Computed values

trigonal Ta3TiW2C3 (space group P3m1) by DFT-PBEsol → formation energy -0.48 eV per atom
half-Heusler MgPtSb (space group F-43m) by PET-OMat-S (machine-learned potential) → formation energy -0.70 eV per atom
tetragonal In5Ga2Sb7 (space group I-4m2) by DFT-r2SCAN → formation energy -0.22 eV per atom
rhombohedral GaIn6N2As5 (space group R3m) by r2SCAN+SOC (remark: doubtful: it includes the strain energy of another functional's geometry) → formation energy -0.15 eV per atom
rhombohedral Cs2Pb2O3 (space group R-3m) by r2SCAN+rVV10 → formation energy -1.42 eV per atom
tetragonal SnGe2 (space group I41/amd) by DFT-r2SCAN → formation energy 0.05 eV per atom
Mo2WH3 (space group Cmcm) by DFT-PBEsol → formation energy -0.06 eV per atom
tetragonal IrSi2 (space group I4/mcm) by DFT-HSE06 → formation energy -0.46 eV per atom
tetragonal CsRbLi2Se2 (space group P4mm) by DFT-r2SCAN → formation energy -1.38 eV per atom
orthorhombic TaRh (space group Pnma) by DFT-HSE06 (remark: doubtful: it includes the strain energy of another functional's geometry) → formation energy -0.62 eV per atom
monoclinic Mg2AuInSe4 (space group Cm) by WC → formation energy -0.71 eV per atom
monoclinic Mg2Bi2AsP (space group C2) by DFT-r2SCAN → formation energy -0.25 eV per atom
hexagonal TiPdGe (space group P-62m) by r2SCAN+SOC → formation energy -0.71 eV per atom
trigonal NaLi2YP2 (space group P-3m1) by DFT-PBEsol → formation energy -0.94 eV per atom
cubic TiS2 (space group Fd-3m) by DFT (LDA) → formation energy -1.45 eV per atom [observed: TiS2 (P-3m1): formation enthalpy = -407 kJ/mol (powder, thermochemical tables of Kubaschewski et al.)]
In5GaN6 (space group P2/m) by DFT (LDA) → formation energy -0.04 eV per atom
rhombohedral LaPtCuGa (space group R3m) by MACE-MPA-0 (machine-learned potential) → formation energy -0.70 eV per atom
tetragonal ScPd5P (space group P4/mmm) by DFT-HSE06 → formation energy -0.97 eV per atom
rhombohedral Ti2Si5C7 (space group R3m) by r2SCAN+SOC (remark: doubtful: it includes the strain energy of another functional's geometry) → formation energy -0.27 eV per atom
orthorhombic Ti2Mo2CN (space group Imm2) by DFT-PBEsol → formation energy -0.68 eV per atom
Mo3Cr5 (space group P4/mmm) by DFT-PBEsol → formation energy 0.08 eV per atom
monoclinic Ti3TaSe6Te2 (space group P2/m) by DFT-HSE06 (remark: doubtful: it includes the strain energy of another functional's geometry) → formation energy -1.07 eV per atom
tetragonal ordered Pt3In0.5Al0.5 (space group P4/mmm) by DFT (LDA) (remark: doubtful: it includes the strain energy of another functional's geometry) → formation energy -0.53 eV per atom
orthorhombic TiPt5 (space group Cmmm) by DFT-r2SCAN → formation energy -0.67 eV per atom
triclinic InPOS3 (space group P1) by DFT-r2SCAN → formation energy -0.90 eV per atom
YbCu2Si2 (space group I4/mmm) by DFT-HSE06 → formation energy -0.41 eV per atom
Ca2Ge3 (space group C2/m) by PET-OMat-S (machine-learned potential) → formation energy -0.32 eV per atom
tetragonal Sc2AuAl (space group P4/mmm) by LAK (remark: doubtful: it includes the strain energy of another functional's geometry) → formation energy -0.60 eV per atom
tetragonal InSbO4 (space group I41/amd) by DFT-r2SCAN → formation energy -1.46 eV per atom
monoclinic CaScCuTe3 (space group P21/m) by DFT-PBEsol → formation energy -1.08 eV per atom
monoclinic LaGaZn (space group C2/m) by SG4 → formation energy -0.56 eV per atom
tetragonal CaPbSe2 (space group P4/mmm) by WC → formation energy -1.38 eV per atom